Crystal  Space group  Case  Theory  Remark  Result  experimental value
rocksalt CaTe  -  (110) slab, 8.9 Å thin film  HSE06  -  conduction band minimum below the vacuum level 2.42 eV  CaTe (Fm-3m): electron affinity = 3.53 eV (temperature dependence of conductivity and thermionic emission)
HgSeTeZn  R3m  (11-20) slab, 4.3 Å thin film  r2SCAN  -  calculated smallest valence-to-conduction band gap at the same k-point 1.903 eV  -
cobalt zinc oxide (CoZnO3)  R-3  neutral Vac_Co center, 40-site supercell, all Δμ = 0 relative to the elemental phases  PBE  -  E_form 5.58 eV  -
yttrium scandium aluminum nitride (YScAlN3)  P3m1  -  PBEsol  doubtful: the gap is so narrow that the bands may be inverted  direction-averaged hole mass m_h (harmonic mean) 0.419 mₑ  -
cesium scandium vanadium oxide (Cs3ScV2O8)  P-3m1  -  PBE  -  a 5.973 Å; lattice parameter c 8.474 Å  -
Ta-W-Mo compound Ta3WMo2  Amm2  -  PBEsol  -  enthalpy of formation -0.09 eV atom⁻¹  -
InGaAlAs3  P3m1  (11-20) surface, 4.2 Å film  HSE06  -  conduction band minimum below the vacuum level 3.34 eV  -
SiGe  Pmma  (001) surface, 22.4 Å film, hydrogen-capped  SCAN  doubtful: it includes the strain energy of another functional's geometry  surface energy referenced to the bulk and molecular H2 0.701 J m-2  -
MgGeP2  Pna21  (010) surface, 16.3 Å film  r2SCAN  -  specific surface energy 0.70 J m-2  -
GeBiSbTe4  R3m  sheet, 1 layer  PBE  doubtful  ionization potential 4.64 eV  -
Al2AsP  P3m1  (11-20) slab, 5.9 Å thin film  LDA  -  calculated band gap E_g 1.06 eV  -
Al7AsP6  Cm  neutral Vac_P center (site 4 of 6), 42-site supercell, all Δμ = 0 relative to the elemental phases  r2SCAN+rVV10  doubtful: it includes the strain energy of another functional's geometry  E_form 4.80 eV  -
In  P63/mmc  (0001) slab, 8.1 Å thin film  PBEsol  -  E_vac − E_F 3.98 eV  In (I4/mmm): work function = 4.2 eV
scheelite GeO4Zr  -  (001) slab, 10.5 Å thin film  r2SCAN  -  specific surface energy 1.14 J m-2  -
tetradymite-type Sb2SeTe2  R-3m  freestanding sheet, 2-layer  HSE06  -  conduction band minimum below the vacuum level 4.28 eV  -
SrAu2O4  I41/a  -  HSE06  -  calculated width of the largest electronic gap close to E_F 3.194 eV; calculated energy gap between occupied and unoccupied states 3.194 eV  -
Mn-Bi compound MnBi  P63/mmc  -  SevenNet-0 (machine-learned potential)  -  mean atomic volume 23.2 Å³/atom  volume = 24.50 Å³/atom (diffraction)
AsGa2N  P3m1  (11-20) slab, 5.4 Å thin film  PBE  -  calculated smallest valence-to-conduction band gap at the same k-point 1.013 eV  -
Hf3SSe5  R3  freestanding sheet, 1L nanosheet  rev-vdW-DF2  -  CBM effective mass 0.34 mₑ  -
MoCrSi2  P21  (001) surface, 14.1 Å film  r2SCAN  -  near-Fermi-level density of states (DOS, window half-width ≈ 0.2 eV) 0.766 states/eV per atom  -
zincblende MgSe  F-43m  -  WC  -  direction-averaged hole mass m_h (harmonic mean) 0.489 mₑ  -
CSi  R3m  Bi_Si center, +2% (111) epitaxial strain, dopant fraction 1/16  PBE  doubtful  total spin moment m_s of the cell 0.026 μ_B; largest local spin magnetic moment μ_spin 0.001 μ_B  -
iron nickel boride (FeNiB2)  P21/m  -  PBEsol  -  near-Fermi-level density of states (DOS, window half-width ≈ 0.2 eV) 0.400 states/eV per atom  -
LiAg2  P-3m1  (0001) surface, 6.8 Å film  PBE+D3  -  E_vac − E_F 4.16 eV  -